Simulation summary

Calculations on LaYRu4Si4 (Cmmm) with DFT (PBEsol) yield a D_calc of 7.364 g cm⁻³, an average nearest-neighbor distance ⟨dNN⟩ of 2.530 angstrom, an a-axis lattice constant of 5.896 angstrom, a length of lattice vector b of 9.654 angstrom, a unit-cell parameter c of 5.898 angstrom and a mean La–neighbor distance (18 nearest neighbors) of 3.243 angstrom. With DFT (PBEsol), we obtain for Ti2HfC3 (I4/mmm) a V/N of 10.7 Å³ per atom. Calculations on cubic perovskite CsHgF3 (Pm-3m) (at 5 GPa) with DFT (PBEsol) yield an electron effective mass m* of 0.32 m_e. As measured, ZnTe (P63mc) has a volume of 27.59 Å³/atom (diffraction). With DFT (LDA), we obtain for wurtzite ZnTe a V/N of 27.3 Å³ per atom. With r²SCAN+D3(BJ), we obtain for trigonal MgGeN2 (P3m1) a heat of formation of -0.59 eV per atom. Calculations on SrAlGe (P-6m2) with DFT (PBE) yield a V/N of 25.9 Å³ per atom. With DFT (LDA), we obtain for cubic ordered Cs0.75Rb0.25Br (Pm-3m) a V/N of 41.7 Å³ per atom. Calculations on trigonal AgCuSn2 (P-3m1) with DFT (r2SCAN) yield an elastic constant C13 of 49.45 GPa, an elastic constant C33 of 119.1 GPa, an elastic constant C44 of 35.41 GPa, an orientationally averaged unscreened plasma frequency of 7.561 eV, a Drude ħω_p (ab-plane component) of 8.128 eV and a ħω_p,c of 6.273 eV. In the lab, unstrained Li3Sb (β, Fm-3m) shows a band gap of 1.25 eV. Calculations on Li3Sb (Fm-3m) (+1% uniaxial strain along [111]) with HSE06@PBE yield a calculated band gap of 1.19 eV. In the lab, AuIn2 (Fm-3m) at ambient pressure shows a density of 10.3 g/cm³. In the lab, AuIn2 (fluorite, Fm-3m) at ambient pressure shows a = 6.502 Å. Calculations on AuIn2 (Fm-3m) (at 2 GPa) with DFT (PBEsol) yield an a-axis lattice constant of 6.470 angstrom, a D_calc of 10.46 g cm⁻³, an average nearest-neighbor distance ⟨dNN⟩ of 2.802 angstrom, a shortest In nearest-neighbour distance of 2.802 angstrom, a maximum distance from In to its first-shell neighbors of 2.802 angstrom and a dilatation ΔV/V of -2.443 %. With DFT (r2SCAN), we obtain for tetragonal NbMo2 (I4/mmm) a DOS near EF (about ±0.2 eV) of 0.458 states/eV per atom, a mean Fermi speed of 7.808 10⁵ m/s, a Hill-averaged shear modulus GH of 102.2 GPa, an E_Hill of 268.4 GPa, an elastic constant C11 of 434.6 GPa and an elastic constant C12 of 144.6 GPa. Measurements on unstrained PdTe (P63/mmc) find a band gap of 0 eV (a metal, no gap). With PBEsol+SOC, we obtain for kotulskite (PdTe) ([0001] axis strained by -3.6%, remaining dimensions unchanged) a calculated band gap of 0.00 eV. With MACE-MPA-0 (machine-learned potential), we obtain for Pt2GeSi (P4mm) a Hill-averaged shear modulus GH of 58.77 GPa, an E_Hill of 158.9 GPa, an elastic constant C11 of 232.0 GPa, an elastic constant C12 of 147.5 GPa, an elastic constant C13 of 125.4 GPa and an elastic constant C33 of 368.3 GPa. In the lab, unstrained NaSbF6 (Fm-3m) shows a volume of 17.13 Å³/atom (diffraction). With DFT (PBEsol), we obtain for cubic NaSbF6 (Fm-3m) (+3% uniaxial strain parallel to [111]) a V/N of 18.4 Å³ per atom. Experimentally, unstrained YNiSb (F-43m) has a volume of 20.96 Å³/atom (diffraction). Calculations on half-Heusler YNiSb (+1.5% uniaxial strain parallel to [001]) with DFT (LDA) yield a V/N of 20.0 Å³ per atom. With DFT (PBEsol), we obtain for SrGa4 (I4/mmm) a phonon-limited basal-plane resistivity at room temperature of 14.32 μΩ·cm, a c-axis electron-phonon resistivity at room temperature of 41.51 μΩ·cm, a λ of 0.330 and a 300 K electron mean free path of 12.43 nm. Experiment gives unstrained Au2S (Pn-3m) a volume of 21.09 Å³/atom (diffraction). With DFT (r2SCAN), we obtain for cubic Au2S (Pn-3m) (+2% (001) biaxial strain) a V/N of 24.5 Å³ per atom. Calculations on trigonal NbAlC2 (P3m1) with PET-OMat-S (machine-learned potential) yield a lowest optical phonon frequency at Γ (imaginary shown as negative) of 122.0 cm-1. In the lab, BN (F-43m) shows a volume of 5.91 Å³/atom (diffraction). With rVV10, we obtain for BN (F-43m) a V/N of 6.0 Å³ per atom. With TASK, we obtain for Ca3NSb (Pm-3m) (-1.6% uniaxial strain along [001]) an electron effective mass m* of 0.26 m_e. As measured, unstrained YIn3 (Pm-3m) has a resistivity of 8 μΩ cm (single crystal, 295 K, four-wire resistance). Calculations on AuCu3-type YIn3 (-3% (001) biaxial strain) with DFT (PBEsol) yield a ρ(300 K) of 11.5 μΩ·cm. With hybrid DFT (HSE06), we obtain for rhombohedral Sr2NCl (R-3m) a calculated band gap of 2.88 eV. As measured, Ge (Fd-3m) has a volume of 22.64 Å³/atom (298 K, diffraction). With Tersoff (force field), we obtain for diamond-cubic Ge a V/N of 22.6 Å³ per atom. With DFT (PBEsol), we obtain for orthorhombic VNbCN (Pmm2) a DOS near EF (about ±0.2 eV) of 0.685 states/eV per atom, a mean Fermi speed of 2.768 10⁵ m/s, a Hill-averaged shear modulus GH of 179.2 GPa, an E_Hill of 451.7 GPa, an orientationally averaged unscreened plasma frequency of 4.247 eV and a mean ρ0 × λ over crystal directions of 9.046 10⁻¹⁶ Ω m².